Calculated properties

NaYSSe (R3m) by PBEsol → directionally averaged hole effective mass (harmonic mean) 0.498 m0
BiSeBr (P21/m) by LDA (remark: without LO-TO splitting) → highest phonon wavenumber at q = 0 (without LO–TO splitting) 186 1/cm [expt.: BiSeBr (Pnma): highest zone-centre phonon = 180 cm⁻¹ (film, Raman)]